Relaxed structures from a DFT study of Be on C's site in Si2CN4 (Aea2)

They can include metastable forms and reference structures, such as a clean host or a free molecule. Learned potentials proposed many of the starting structures, and made any amorphous part.

A periodic cell (BeC11N48Si24, charge -1, atomic moments summing to 0.7 μB), relaxed in r2SCAN with forces of up to 0.23 eV/Å left:
84
Lattice="10.9346 0 0 5.4673 -6.963 -7.2743 5.4673 6.963 -7.2743" pbc="T T T"
C 16.433 -0.039 -14.347
Be 10.819 0.06 -14.053
N 13.551 1.253 -11.974
N 19.178 -1.317 -11.897
C 19.1 -0.114 -11.898
C 13.707 0.061 -11.933
N 13.886 -1.131 -11.825
N 19.005 1.089 -11.829
Si 11.444 2.825 -9.755
Si 13.145 -4.181 -9.734
Si 7.688 -4.142 -9.682
Si 10.438 -2.843 -9.75
Si 15.873 -2.836 -9.703
Si 16.942 2.784 -9.692
Si 8.73 4.14 -9.73
Si 14.196 4.092 -9.708
N 10.868 -1.216 -9.56
C 10.95 -0.013 -9.595
N 11.032 1.191 -9.581
N 16.135 -1.194 -9.424
C 16.414 -0.024 -9.434
N 16.693 1.146 -9.376
N 11.642 -3.809 -8.963
N 14.37 -3.252 -8.962
N 8.927 -3.148 -8.976
N 12.95 3.129 -8.976
N 7.511 3.208 -8.957
N 15.684 3.684 -8.961
N 10.235 3.769 -8.959
N 17.124 -3.731 -8.949
Si 11.491 -4.194 -7.29
Si 14.177 -2.881 -7.292
Si 8.839 -2.736 -7.307
Si 13.069 2.711 -7.309
Si 7.675 2.863 -7.281
Si 10.408 4.127 -7.284
Si 15.821 4.069 -7.261
Si 6.034 -4.025 -7.242
N 11.016 -5.799 -7.054
N 8.681 -1.07 -7.114
C 13.466 -0.133 -7.12
C 8.408 0.1 -7.087
N 13.333 1.059 -7.138
N 13.556 -1.332 -7.049
N 8.176 1.277 -7.003
N 10.916 5.72 -7.034
N 16.03 5.608 -6.813
N 5.733 -5.501 -6.628
N 15.72 -3 -6.564
N 6.146 3.077 -6.557
N 13.032 -3.944 -6.54
N 7.551 -3.544 -6.542
N 10.314 -3.195 -6.532
N 11.571 3.099 -6.531
N 14.321 3.548 -6.526
N 8.87 3.877 -6.544
Si 7.659 -4.08 -4.916
Si 4.898 -2.783 -4.866
Si 6.035 2.799 -4.875
Si 14.196 4.04 -4.891
Si 8.743 4.203 -4.858
Si 13.148 -4.258 -4.849
Si 10.436 -2.863 -4.847
Si 11.448 2.769 -4.841
C 5.456 0.005 -4.553
C 10.945 -0.049 -4.579
N 11.014 1.157 -4.552
N 10.873 -1.252 -4.543
N 5.132 -1.153 -4.492
N 5.776 1.164 -4.542
N 11.624 -3.877 -4.11
N 6.175 -3.677 -4.119
N 3.41 -3.25 -4.119
N 8.908 -3.189 -4.115
N 12.982 3.079 -4.104
N 7.529 3.225 -4.117
N 4.772 3.699 -4.123
N 10.255 3.787 -4.112
N 2.906 -1.184 -2.231
N 8.315 -1.246 -2.193
C 2.754 0.01 -2.177
C 8.182 -0.05 -2.232
N 8.032 1.148 -2.225
N 2.617 1.205 -2.07

A periodic cell (BeC11N48Si24, charge -2), relaxed in r2SCAN with forces of up to 0.22 eV/Å left:
84
Lattice="10.9346 0 0 5.4673 -6.963 -7.2743 5.4673 6.963 -7.2743" pbc="T T T"
C 16.396 0.054 -14.319
Be 10.568 -0.202 -13.888
N 13.793 -1.166 -11.859
C 13.693 0.037 -11.867
N 13.605 1.237 -11.788
N 18.861 1.211 -11.792
C 19.099 0.024 -11.716
N 19.295 -1.154 -11.561
Si 7.745 -4.035 -9.79
Si 13.196 -4.15 -9.701
Si 10.466 -2.803 -9.728
Si 15.952 -2.804 -9.681
Si 11.461 2.829 -9.742
Si 16.959 2.889 -9.693
Si 14.194 4.125 -9.672
Si 8.769 4.217 -9.731
N 10.916 1.235 -9.579
N 10.907 -1.176 -9.455
C 10.917 0.027 -9.544
N 16.228 -1.14 -9.401
C 16.422 0.05 -9.448
N 16.599 1.247 -9.436
N 17.179 -3.765 -8.969
N 14.423 -3.203 -8.957
N 8.961 -3.121 -8.953
N 12.99 3.083 -8.974
N 7.551 3.249 -8.968
N 10.284 3.848 -8.972
N 11.686 -3.762 -8.946
N 15.73 3.833 -8.924
Si 6.05 -4.351 -7.289
Si 11.493 -4.098 -7.27
Si 14.288 -2.891 -7.27
Si 8.762 -2.79 -7.283
N 12.921 0.899 -7.277
Si 13.051 2.598 -7.304
Si 7.728 2.862 -7.298
Si 10.438 4.188 -7.29
Si 15.747 3.961 -7.185
C 13.447 -0.178 -7.134
C 8.287 0.044 -7.085
N 8.22 1.25 -7.104
N 5.722 -5.898 -7.01
N 11.017 -5.706 -7.013
N 8.361 -1.158 -7.012
N 10.83 5.816 -7.017
N 13.938 -1.264 -6.949
N 15.794 -3.215 -6.554
N 7.583 -3.78 -6.541
N 13.022 -3.818 -6.524
N 10.305 -3.085 -6.522
N 6.221 3.127 -6.543
N 11.619 3.202 -6.544
N 14.382 3.17 -6.485
N 8.919 3.858 -6.536
N 15.435 5.366 -6.324
Si 14.438 4.344 -5.086
Si 7.714 -4.121 -4.876
Si 4.981 -2.831 -4.905
Si 6.077 2.812 -4.852
Si 13.152 -4.129 -4.834
Si 10.419 -2.722 -4.838
Si 11.571 2.939 -4.839
Si 8.781 4.189 -4.847
N 5.319 -1.195 -4.63
N 10.737 -1.081 -4.579
C 5.553 -0.013 -4.637
C 10.959 0.11 -4.59
N 5.798 1.165 -4.579
N 11.171 1.295 -4.545
N 13.071 3.343 -4.16
N 6.205 -3.746 -4.118
N 11.649 -3.678 -4.09
N 3.466 -3.17 -4.12
N 8.915 -3.133 -4.091
N 7.602 3.17 -4.105
N 4.863 3.752 -4.094
N 10.307 3.881 -4.107
C 2.823 0.086 -2.292
N 2.736 1.283 -2.337
N 2.932 -1.121 -2.214
C 8.16 -0.03 -2.175
N 8.044 1.17 -2.168
N 8.242 -1.234 -2.133

A periodic cell (BeC11N48Si24, charge -1, atomic moments summing to 0.7 μB), relaxed in r2SCAN with forces of up to 0.20 eV/Å left:
84
Lattice="10.9346 0 0 5.4673 -6.963 -7.2743 5.4673 6.963 -7.2743" pbc="T T T"
C 16.391 0.046 -14.318
Be 10.674 -0.177 -13.865
N 13.798 -1.173 -11.856
C 13.699 0.029 -11.868
N 18.88 1.2 -11.853
C 19.073 0.007 -11.807
N 13.595 1.229 -11.812
N 19.232 -1.182 -11.689
Si 7.743 -4.056 -9.783
Si 13.195 -4.153 -9.703
Si 10.466 -2.815 -9.725
Si 15.936 -2.783 -9.698
Si 11.455 2.821 -9.739
Si 16.953 2.885 -9.697
Si 14.195 4.133 -9.671
Si 8.759 4.201 -9.727
N 10.929 1.225 -9.559
N 10.896 -1.188 -9.47
C 10.918 0.017 -9.54
C 16.412 0.054 -9.455
N 16.231 -1.137 -9.404
N 16.578 1.251 -9.445
N 11.682 -3.774 -8.951
N 17.173 -3.736 -8.968
N 14.417 -3.19 -8.961
N 8.955 -3.13 -8.956
N 12.985 3.093 -8.983
N 7.545 3.23 -8.969
N 10.278 3.842 -8.977
N 15.734 3.84 -8.925
Si 6.08 -4.205 -7.296
Si 11.491 -4.11 -7.274
Si 14.266 -2.867 -7.281
Si 8.784 -2.784 -7.288
Si 13.039 2.645 -7.311
Si 7.72 2.841 -7.3
Si 10.422 4.184 -7.293
N 13.019 0.954 -7.222
Si 15.791 3.991 -7.195
C 13.507 -0.14 -7.105
C 8.274 0.029 -7.077
N 8.208 1.233 -7.096
N 5.733 -5.81 -6.995
N 11.026 -5.715 -7.006
N 8.347 -1.173 -7.001
N 10.814 5.809 -7.019
N 13.966 -1.243 -6.941
N 15.773 -3.226 -6.553
N 7.592 -3.782 -6.541
N 13.017 -3.803 -6.533
N 10.307 -3.095 -6.522
N 6.203 3.085 -6.546
N 11.601 3.196 -6.542
N 14.344 3.341 -6.523
N 8.901 3.85 -6.541
N 15.635 5.403 -6.294
Si 14.402 4.287 -5.031
Si 7.716 -4.122 -4.859
Si 4.97 -2.84 -4.89
Si 8.772 4.178 -4.854
Si 13.145 -4.128 -4.847
Si 10.42 -2.729 -4.838
Si 6.073 2.79 -4.849
Si 11.553 2.916 -4.84
N 5.324 -1.212 -4.636
N 10.734 -1.094 -4.576
C 5.549 -0.029 -4.63
C 10.951 0.097 -4.585
N 5.78 1.15 -4.561
N 11.157 1.282 -4.533
N 13.068 3.292 -4.157
N 6.194 -3.769 -4.125
N 11.647 -3.693 -4.096
N 3.458 -3.182 -4.118
N 8.91 -3.133 -4.091
N 7.593 3.163 -4.106
N 4.851 3.728 -4.092
N 10.301 3.874 -4.113
C 2.801 0.069 -2.268
N 2.699 1.267 -2.274
N 2.911 -1.137 -2.212
C 8.172 -0.026 -2.158
N 8.072 1.175 -2.152
N 8.253 -1.23 -2.099

A periodic cell (BeC11N48Si24, charge +3, atomic moments summing to 0.7 μB), relaxed in r2SCAN with forces of up to 0.34 eV/Å left:
84
Lattice="10.9346 0 0 5.4673 -6.963 -7.2743 5.4673 6.963 -7.2743" pbc="T T T"
C 16.696 -0.104 -14.355
N 13.783 -1.275 -11.892
N 19.276 -1.241 -11.86
C 13.687 -0.072 -11.911
C 19.197 -0.042 -11.862
N 13.59 1.131 -11.876
N 19.122 1.167 -11.883
Si 17.002 2.774 -9.752
Si 14.234 4.162 -9.762
Si 7.711 -4.208 -9.705
Si 13.21 -4.1 -9.69
Si 10.439 -2.82 -9.699
Si 15.933 -2.789 -9.745
Si 11.506 2.789 -9.718
Si 8.76 4.122 -9.704
N 16.384 -1.184 -9.498
C 16.434 0.016 -9.472
N 10.813 -1.211 -9.395
C 11.024 -0.023 -9.417
N 11.246 1.163 -9.371
N 16.474 1.224 -9.377
N 11.663 -3.833 -8.971
N 17.115 -3.798 -8.973
N 8.929 -3.224 -8.969
N 14.405 -3.079 -8.968
N 7.564 3.092 -8.974
N 13.012 3.263 -8.966
N 10.28 3.753 -8.972
N 15.773 3.81 -8.981
Be 13.563 -5.595 -7.27
Si 11.532 -4.222 -7.313
Si 6.035 -4.001 -7.298
Si 8.789 -2.904 -7.292
Si 14.257 -2.719 -7.291
Si 7.749 2.713 -7.305
Si 13.123 2.817 -7.312
Si 15.829 3.657 -7.325
Si 10.418 4.085 -7.301
N 11.811 -5.959 -7.055
N 13.606 1.215 -7.101
N 10.742 5.779 -7.056
N 15.186 -6.103 -6.97
N 5.378 -5.763 -7.012
C 8.257 -0.102 -7.023
C 13.645 0.013 -7.035
N 8.004 1.079 -7.036
N 8.504 -1.281 -6.944
N 13.685 -1.193 -6.911
N 13.157 -3.953 -6.617
N 7.55 -3.869 -6.546
N 10.294 -3.375 -6.539
N 15.774 -3.053 -6.532
N 6.223 3.127 -6.516
N 11.656 3.179 -6.529
N 8.928 3.713 -6.545
N 14.382 3.763 -6.525
Si 7.718 -4.22 -4.858
Si 10.46 -2.888 -4.89
Si 11.497 2.76 -4.858
Si 8.772 4.087 -4.869
Si 13.238 -4.176 -4.836
Si 5.005 -2.802 -4.824
Si 6.043 2.772 -4.806
Si 14.236 4.101 -4.814
N 10.862 -1.27 -4.711
C 10.983 -0.068 -4.706
C 5.506 -0.022 -4.558
N 11.098 1.133 -4.648
N 5.577 1.181 -4.598
N 5.434 -1.22 -4.449
N 6.19 -3.858 -4.13
N 11.695 -3.847 -4.148
N 3.469 -3.161 -4.118
N 8.94 -3.212 -4.13
N 7.587 3.067 -4.098
N 13.028 3.095 -4.114
N 4.843 3.795 -4.11
N 10.295 3.764 -4.125
N 8.479 -1.091 -2.361
N 2.893 -1.247 -2.096
C 2.722 -0.054 -2.135
C 8.33 0.068 -2.148
N 2.543 1.137 -2.093
N 8.187 1.257 -1.788

A periodic cell (BeC23N96Si48, charge -2), relaxed in r2SCAN:
168
Lattice="0 -13.9259 0 0 0 -14.5487 10.9346 -6.963 -7.2743" pbc="T T T"
N 10.286 -17.167 -21.101
Be 10.535 -7.212 -21.144
N 9.95 -8.608 -20.869
Si 8.937 -9.608 -19.649
Si 7.661 -18.087 -19.392
Si 10.417 -16.789 -19.448
N 10.768 -15.159 -19.151
N 7.908 -5.781 -19.064
C 8.121 -6.974 -19.01
N 8.292 -8.158 -18.871
N 8.902 -17.128 -18.666
N 7.559 -10.62 -18.712
N 10.281 -10.216 -18.642
Si 7.705 -11.013 -17.075
Si 8.743 -16.696 -17.01
Si 10.423 -9.787 -17.013
Si 4.943 -9.737 -16.996
Si 6.003 -4.089 -16.985
N 8.379 -15.063 -16.776
C 8.221 -13.861 -16.819
N 8.06 -12.668 -16.797
N 10.842 -8.16 -16.732
N 5.266 -8.098 -16.711
C 5.454 -6.908 -16.747
N 5.631 -5.715 -16.72
N 6.189 -10.681 -16.261
N 3.432 -10.123 -16.251
N 7.517 -17.646 -16.233
N 10.25 -17.075 -16.238
N 8.922 -10.115 -16.228
N 4.78 -3.137 -16.227
Si 7.676 -18.031 -14.566
Si 4.938 -16.71 -14.552
Si 10.402 -16.72 -14.564
Si 6.022 -11.065 -14.595
Si 3.243 -9.804 -14.568
Si 8.755 -9.756 -14.567
Si 2.23 -4.161 -14.558
Si 0.521 -11.355 -14.541
N 5.321 -15.086 -14.284
N 10.777 -15.093 -14.292
C 5.488 -13.892 -14.345
N 0.204 -12.9 -14.251
N 5.665 -12.701 -14.344
N 2.892 -8.169 -14.29
N 8.384 -8.124 -14.293
C 2.796 -6.97 -14.344
C 8.216 -6.931 -14.338
N 2.719 -5.766 -14.341
N 8.047 -5.736 -14.319
N 6.165 -17.677 -13.808
N 8.894 -17.076 -13.8
N 2.061 -10.78 -13.824
N 7.53 -10.714 -13.817
N 4.789 -10.122 -13.838
N 10.26 -10.114 -13.789
N 0.723 -3.887 -13.812
N 3.432 -3.162 -13.802
Si 2.199 -11.126 -12.162
Si 4.92 -9.764 -12.164
Si 8.74 -16.735 -12.116
Si 7.666 -11.084 -12.142
Si 10.398 -9.769 -12.105
Si 0.567 -4.19 -12.119
Si 6.005 -4.122 -12.136
Si 3.272 -2.806 -12.125
C 10.928 -20.871 -11.889
N 2.885 -15.116 -11.851
N 8.341 -15.111 -11.861
C 2.752 -13.916 -11.87
C 8.179 -13.917 -11.904
N 8.01 -12.723 -11.892
N 5.288 -8.132 -11.899
C 0.059 -7.013 -11.881
C 5.449 -6.939 -11.923
N 5.607 -5.744 -11.888
N 2.643 -12.72 -11.798
N 10.751 -8.138 -11.843
N 0.301 -5.834 -11.812
N 7.523 -17.719 -11.382
N 10.255 -17.088 -11.374
N 0.702 -10.755 -11.38
N 6.151 -10.708 -11.411
N 8.89 -10.154 -11.36
N 3.413 -10.127 -11.405
N 2.09 -3.804 -11.373
N 4.801 -3.145 -11.38
Si 5.957 -11.107 -9.751
Si 7.676 -18.108 -9.705
Si 10.43 -16.788 -9.673
Si 4.961 -16.733 -9.7
Si 0.524 -11.103 -9.716
Si 3.251 -9.773 -9.733
Si 8.705 -9.837 -9.664
Si 2.224 -4.132 -9.695
N 5.429 -12.71 -9.607
C 0.014 -13.923 -9.48
C 5.402 -13.912 -9.534
N 2.865 -8.149 -9.454
C 8.134 -7.024 -9.472
C 2.738 -6.95 -9.459
N 7.99 -5.826 -9.484
N 5.363 -15.114 -9.415
N 10.761 -15.137 -9.429
N 0.119 -12.719 -9.429
N 8.244 -8.225 -9.426
N 2.614 -5.752 -9.395
N 6.163 -17.72 -8.955
N 8.901 -17.161 -8.959
N 7.481 -10.861 -8.984
N 2.042 -10.742 -8.964
N 4.771 -10.11 -8.982
N 10.239 -10.15 -8.926
N 0.713 -3.77 -8.943
N 3.442 -3.157 -8.949
Si 8.779 -16.838 -7.269
N 7.408 -13.052 -7.291
Si 7.542 -11.355 -7.312
Si 2.196 -11.079 -7.287
Si 4.926 -9.77 -7.301
Si 0.546 -4.113 -7.272
Si 5.996 -4.138 -7.272
Si 3.281 -2.791 -7.276
Si 10.256 -10.011 -7.186
C 7.934 -14.128 -7.145
C 5.421 -6.943 -7.051
N 8.423 -15.213 -6.961
N 2.891 -15.093 -7.024
C 2.733 -13.898 -7.046
N 2.57 -12.705 -7.007
N 5.286 -8.14 -7.028
C 0.008 -6.935 -7.038
N 0.174 -5.742 -6.993
N 5.537 -5.743 -7.017
N 6.108 -10.748 -6.555
N 3.401 -10.095 -6.551
N 7.517 -17.769 -6.53
N 8.875 -10.785 -6.488
N 0.68 -10.728 -6.538
N 2.061 -3.756 -6.518
N 4.798 -3.13 -6.528
Si 4.942 -16.668 -4.852
Si 0.537 -11.084 -4.856
Si 6.062 -11.016 -4.853
Si 3.27 -9.754 -4.868
Si 2.212 -4.107 -4.839
N 5.265 -15.034 -4.605
C 5.47 -13.84 -4.607
N 0.168 -12.716 -4.612
N 5.667 -12.655 -4.55
N 2.876 -8.125 -4.611
C 2.732 -6.929 -4.623
N 2.586 -5.733 -4.577
N 6.158 -17.63 -4.102
N 2.052 -10.719 -4.122
N 4.787 -10.079 -4.126
N 0.692 -3.766 -4.088
N 3.426 -3.129 -4.103
Si 2.211 -11.1 -2.441
Si 0.53 -4.144 -2.408
Si 3.256 -2.793 -2.419
N 2.68 -12.716 -2.27
C 2.751 -13.913 -2.21
C -0.001 -6.981 -2.187
N 0.169 -5.784 -2.173
N 2.85 -15.114 -2.117
N 0.709 -10.795 -1.685
N 2.06 -3.796 -1.687

A periodic cell (BeC23N96Si48, atomic moments summing to 1.3 μB), relaxed in r2SCAN with forces of up to 0.32 eV/Å left:
168
Lattice="0 -13.9259 0 0 0 -14.5487 10.9346 -6.963 -7.2743" pbc="T T T"
N 10.881 -8.406 -21.516
N 10.22 -16.957 -21.069
Si 7.653 -18.147 -19.386
Si 10.357 -16.711 -19.374
Si 8.738 -9.863 -19.429
N 8.355 -8.23 -19.218
C 8.177 -7.04 -19.179
N 8.012 -5.847 -19.09
N 10.659 -15.097 -19.008
N 7.511 -10.8 -18.654
N 10.253 -10.188 -18.666
N 8.861 -17.164 -18.645
Si 8.704 -16.786 -16.973
Si 7.678 -11.145 -16.976
Si 4.968 -9.788 -17.001
Si 10.404 -9.793 -16.996
Si 5.971 -4.162 -16.96
N 5.401 -8.172 -16.769
N 10.735 -8.152 -16.766
N 8.299 -15.166 -16.716
C 8.175 -13.968 -16.733
N 8.047 -12.769 -16.69
C 5.472 -6.969 -16.742
N 5.546 -5.768 -16.653
N 7.497 -17.761 -16.22
N 10.227 -17.125 -16.232
N 6.163 -10.769 -16.235
N 8.898 -10.168 -16.236
N 3.453 -10.109 -16.246
N 4.785 -3.145 -16.225
Si 4.946 -16.706 -14.55
Si 10.387 -16.748 -14.561
Si 6.006 -11.09 -14.552
Si 0.533 -10.918 -14.552
Si 8.745 -9.794 -14.562
Si 3.309 -9.707 -14.578
Si 2.256 -4.099 -14.555
Si 7.65 -18.09 -14.539
N 2.981 -8.073 -14.361
C 2.881 -6.874 -14.376
N 5.369 -15.095 -14.295
N 10.749 -15.116 -14.312
C 5.483 -13.896 -14.304
N 8.373 -8.166 -14.318
C 8.186 -6.976 -14.306
N 2.804 -5.674 -14.334
N 5.599 -12.698 -14.248
N 0.052 -12.482 -14.244
N 7.999 -5.786 -14.232
Be 0.002 -13.926 -13.992
N 6.139 -17.702 -13.798
N 8.875 -17.115 -13.811
N 7.527 -10.754 -13.807
N 2.055 -10.593 -13.81
N 4.806 -10.093 -13.815
N 10.258 -10.145 -13.806
N 0.714 -3.932 -13.795
N 3.417 -3.071 -13.795
Si 2.195 -11.025 -12.155
Si 8.716 -16.753 -12.137
Si 7.668 -11.11 -12.13
Si 10.407 -9.785 -12.128
Si 4.941 -9.746 -12.134
Si 0.577 -4.177 -12.1
Si 5.981 -4.121 -12.12
Si 3.281 -2.74 -12.112
N 8.319 -15.132 -11.888
C 8.17 -13.936 -11.897
C 2.757 -13.848 -11.905
N 2.579 -12.658 -11.943
N 10.774 -8.157 -11.861
N 5.339 -8.129 -11.859
C 5.449 -6.928 -11.88
N 2.921 -15.041 -11.818
N 8.018 -12.74 -11.847
C 0 -6.963 -11.771
N 5.556 -5.729 -11.837
N 0.276 -5.792 -11.733
N 7.51 -17.731 -11.379
N 10.234 -17.098 -11.388
N 0.68 -10.7 -11.391
N 6.149 -10.73 -11.396
N 3.422 -10.089 -11.38
N 8.89 -10.148 -11.383
N 2.072 -3.724 -11.37
N 4.796 -3.116 -11.37
Si 7.657 -18.125 -9.708
Si 4.963 -16.724 -9.685
Si 10.355 -16.719 -9.715
Si 0.53 -11.096 -9.722
Si 5.966 -11.099 -9.728
Si 8.737 -9.838 -9.696
Si 3.256 -9.743 -9.702
Si 2.23 -4.102 -9.698
C 5.461 -13.917 -9.468
N 0.2 -12.737 -9.491
N 5.533 -12.715 -9.496
C 8.213 -7.022 -9.454
C 2.758 -6.92 -9.459
N 7.976 -5.841 -9.479
C 0 0 -9.516
N 5.387 -15.118 -9.378
N 10.544 -15.066 -9.446
N 8.45 -8.203 -9.369
N 2.885 -8.119 -9.415
N 2.635 -5.721 -9.442
N 6.15 -17.741 -8.95
N 7.481 -10.777 -8.971
N 2.035 -10.72 -8.962
N 10.221 -10.297 -8.954
N 4.77 -10.117 -8.961
N 0.707 -3.763 -8.958
N 8.88 -17.18 -8.946
N 3.437 -3.127 -8.945
Si 8.678 -16.789 -7.281
Si 7.624 -11.18 -7.304
Si 2.189 -11.092 -7.288
Si 10.4 -9.97 -7.277
Si 4.927 -9.797 -7.278
Si 5.989 -4.18 -7.276
Si 0.547 -4.139 -7.286
Si 3.284 -2.797 -7.265
N 8.131 -15.213 -7.057
C 8.052 -14.013 -7.102
N 7.951 -12.815 -7.089
C -0.001 -6.962 -7.065
N 2.936 -15.1 -6.958
C 2.747 -13.911 -7.031
N 2.559 -12.721 -7.043
N 5.334 -8.188 -6.974
C 5.451 -6.99 -7.031
N 0.185 -5.771 -7.036
N 5.565 -5.792 -7.022
N 7.517 -17.817 -6.52
N 6.128 -10.794 -6.54
N 0.677 -10.741 -6.531
N 8.878 -10.294 -6.536
N 3.407 -10.134 -6.532
N 2.059 -3.772 -6.537
N 4.795 -3.185 -6.524
Si 0.527 -11.102 -4.853
Si 5.992 -11.141 -4.86
Si 3.267 -9.777 -4.856
Si 2.219 -4.133 -4.862
Si 4.954 -16.767 -4.847
N 5.38 -15.159 -4.563
C 5.485 -13.959 -4.606
N 5.592 -12.758 -4.586
N 0.16 -12.73 -4.584
N 2.916 -8.147 -4.574
C 2.763 -6.951 -4.623
N 2.614 -5.755 -4.612
C -0.001 0.001 -4.614
N 6.138 -17.772 -4.096
N 2.044 -10.738 -4.108
N 4.785 -10.156 -4.122
N 0.701 -3.789 -4.113
N 3.425 -3.156 -4.105
Si 2.197 -11.048 -2.422
Si 0.58 -4.167 -2.441
Si 3.277 -2.761 -2.434
N 2.959 -15.045 -2.206
C 2.721 -13.865 -2.181
C 0 -6.961 -2.201
N 0.391 -5.82 -2.17
N 2.484 -12.684 -2.094
N 0.713 -10.59 -1.68
N 2.054 -3.705 -1.671

A periodic cell (BeC23N96Si48, charge +2), relaxed in r2SCAN with forces of up to 0.11 eV/Å left:
168
Lattice="0 -13.9259 0 0 0 -14.5487 10.9346 -6.963 -7.2743" pbc="T T T"
N 10.274 -16.824 -21.061
Si 7.711 -18.123 -19.364
Si 8.716 -9.807 -19.352
Si 10.406 -16.646 -19.346
N 8.283 -8.196 -19.157
C 10.915 -13.871 -19.091
C 8.188 -6.999 -19.104
N 8.089 -5.799 -19.014
N 10.761 -15.054 -18.917
N 8.879 -17.078 -18.665
N 7.507 -10.79 -18.646
N 10.253 -10.107 -18.642
Si 8.712 -16.742 -16.97
Si 7.661 -11.126 -16.958
Si 4.924 -9.79 -16.97
Si 6.003 -4.165 -16.988
Si 10.406 -9.77 -16.949
N 8.305 -15.135 -16.691
C 8.172 -13.938 -16.714
N 8.034 -12.742 -16.676
N 5.277 -8.164 -16.697
N 10.768 -8.151 -16.677
C 5.438 -6.971 -16.742
C 10.917 -6.955 -16.735
N 5.592 -5.776 -16.728
N 7.513 -17.741 -16.235
N 10.231 -17.092 -16.234
N 6.146 -10.754 -16.222
N 3.411 -10.161 -16.223
N 8.883 -10.147 -16.228
N 4.798 -3.175 -16.239
Si 7.674 -18.089 -14.556
Si 4.963 -16.749 -14.557
Si 10.394 -16.737 -14.557
Si 0.48 -10.922 -14.552
Si 3.258 -9.796 -14.552
Si 8.731 -9.787 -14.551
Si 2.253 -4.147 -14.574
Si 5.991 -11.116 -14.547
N 5.31 -15.126 -14.28
N 10.77 -15.118 -14.279
C 5.466 -13.932 -14.305
N 5.616 -12.737 -14.265
N 2.844 -8.174 -14.279
N 8.363 -8.169 -14.266
C 2.679 -6.981 -14.324
C 8.204 -6.975 -14.307
N 2.494 -5.787 -14.312
N 8.044 -5.781 -14.28
N 6.164 -17.728 -13.795
N 8.878 -17.103 -13.81
N 2.018 -10.774 -13.811
N 7.511 -10.756 -13.802
N 4.768 -10.147 -13.798
N 10.257 -10.141 -13.811
N 0.728 -3.715 -13.782
N 3.446 -3.198 -13.802
Si 10.405 -9.754 -12.15
Si 8.718 -16.734 -12.143
Si 2.175 -11.118 -12.125
Si 7.666 -11.118 -12.132
Si 4.92 -9.792 -12.124
Si 6.01 -4.169 -12.122
Si 0.552 -4.106 -12.079
Si 3.295 -2.816 -12.129
N 2.904 -15.124 -11.885
N 8.262 -15.135 -11.855
C 2.713 -13.934 -11.902
C 8.171 -13.931 -11.884
N 2.517 -12.745 -11.861
N 10.758 -8.134 -11.853
C 5.461 -6.979 -11.868
C 10.891 -6.935 -11.877
N 0.121 -5.719 -11.948
N 8.075 -12.729 -11.842
N 5.296 -8.172 -11.831
N 5.634 -5.785 -11.829
N 7.548 -17.769 -11.369
N 10.241 -17.043 -11.387
N 6.149 -10.76 -11.381
N 0.662 -10.728 -11.39
N 3.403 -10.156 -11.383
N 8.883 -10.12 -11.384
N 2.068 -3.773 -11.368
N 4.804 -3.181 -11.375
Si 7.687 -17.986 -9.687
Si 4.944 -16.729 -9.704
Si 10.398 -16.639 -9.732
Si 0.507 -11.102 -9.708
Si 5.986 -11.101 -9.709
Si 3.24 -9.791 -9.706
Si 8.704 -9.729 -9.74
Si 2.222 -4.146 -9.688
N 8.37 -8.035 -9.561
N 10.771 -15.01 -9.487
C 10.894 -13.816 -9.453
N 0.126 -12.723 -9.461
C 2.738 -6.969 -9.467
N 5.318 -15.107 -9.444
C 5.515 -13.92 -9.448
N 5.734 -12.734 -9.384
N 2.89 -8.164 -9.43
C 8.242 -6.871 -9.364
N 2.591 -5.772 -9.448
N 8.876 -16.963 -8.955
N 2.023 -10.757 -8.956
N 4.754 -10.168 -8.954
N 10.248 -10.047 -8.963
N 8.146 -5.665 -9.049
N 0.699 -3.787 -8.956
N 6.169 -17.7 -8.945
N 7.497 -10.653 -8.943
N 3.443 -3.176 -8.945
Be 8.685 -19.359 -7.41
Si 8.725 -16.645 -7.263
Si 2.171 -11.128 -7.279
Si 7.591 -11.114 -7.291
Si 10.308 -10.187 -7.31
Si 4.89 -9.815 -7.277
Si 0.55 -4.151 -7.277
Si 6.005 -4.197 -7.289
Si 3.303 -2.82 -7.268
N 10.288 -19.265 -7.2
N 8.042 -12.734 -7.08
N 2.97 -15.125 -6.97
C 2.753 -13.939 -7.027
C 8.047 -13.937 -7.014
N 2.543 -12.753 -7.02
N 5.287 -8.193 -7.012
C 0.007 -6.963 -7.036
C 5.456 -7.005 -7.046
N 0.179 -5.77 -7.003
N 5.649 -5.812 -7.027
N 8.047 -15.145 -6.895
N 9.886 -6.449 -6.788
N 7.679 -17.961 -6.609
N 0.663 -10.757 -6.527
N 6.119 -10.769 -6.517
N 3.391 -10.164 -6.523
N 8.857 -10.176 -6.509
N 2.076 -3.792 -6.533
N 4.845 -3.193 -6.528
Si 2.22 -4.152 -4.858
Si 4.961 -16.758 -4.849
Si 0.507 -11.094 -4.849
Si 5.975 -11.128 -4.832
Si 3.246 -9.793 -4.847
N 5.332 -15.143 -4.556
C 5.468 -13.947 -4.597
N 5.608 -12.751 -4.582
N 2.876 -8.166 -4.59
C 2.706 -6.973 -4.601
N 0.071 -12.699 -4.547
N 2.53 -5.78 -4.547
N 6.182 -17.741 -4.131
N 2.027 -10.762 -4.096
N 4.766 -10.15 -4.098
N 0.699 -3.745 -4.12
N 3.447 -3.195 -4.11
Si 0.564 -4.093 -2.463
Si 2.17 -11.099 -2.416
Si 3.293 -2.792 -2.444
N 2.909 -15.097 -2.199
C 2.675 -13.914 -2.175
N 2.42 -12.737 -2.087
N 0.061 -5.651 -2.068
N 0.665 -10.639 -1.677
N 2.056 -3.751 -1.686
